Calculated properties

Task: estimate the rev-vdW-DF2 result for TiSn4S8Se2 (C2/m, No. 12) (remark: doubtful: the gap is so narrow that the bands may be crossed or inverted).
Answer: computed smallest direct gap 0.628 eV

Task: estimate the r2SCAN+D3(BJ) result for CO2 (Pnma).
Answer: mean electron mass 0.76 electron masses

Task: estimate the HSE06 result for M-type lutetium orthotantalate ((001) biaxial strain, ε = +1%).
Answer: longest distance from O to its first shell of neighbours 1.936 Å and strain normal to the (001) plane -0.823 %

Q: What does r²SCAN give for ordered Y2Si0.5Ge0.5Te (Imma, No. 74) (ordered Imma structure with 46% unlike-atom pairs)?
A: The volume is 27.7 Å³ per atom.

Q: What does HSE06 give for BaYLiTe3 (P21/m, No. 11)?
A: The computed smallest direct gap is 1.597 eV.

Task: estimate the DD-RSH-CAM result for RbAuF6 (R-3) (+1% biaxial strain in the (0001) plane).
Answer: computed smallest direct gap 8.654 eV

Q: What does N12-SX give for V7Co (Pm-3, No. 200)?
A: The density of states within about 0.2 eV of the Fermi level is 0.637 states/eV per atom.

Measurements on Cd (P63/mmc) find a volume of 21.59 Å³/atom (diffraction).
Q: What does rSCAN give for hcp cadmium metal (P63/mmc, No. 194) (remark: doubtful: the k-mesh, or the interpolation on it, may be too coarse)?
A: The volume is 21.7 Å³ per atom.

Task: estimate the r2SCAN+rVV10 result for C8H8OSe2 (P-1, No. 2).
Answer: volume 10.7 Å³ per atom

Q: What does SevenNet-0 (machine-learned potential) give for LaCu2BiO2Te2 (Cmm2, No. 35)?
A: The volume is 20.5 Å³ per atom.

Q: What does r²SCAN give for ordered Ge1.75Si0.25C (P3m1, No. 156)?
A: The volume is 15.1 Å³ per atom.

Task: estimate the r²SCAN result for YFeIrSi2 (I-4m2, No. 119) ((001) biaxial strain, ε = -2%).
Answer: strain normal to the (001) plane 1.577 %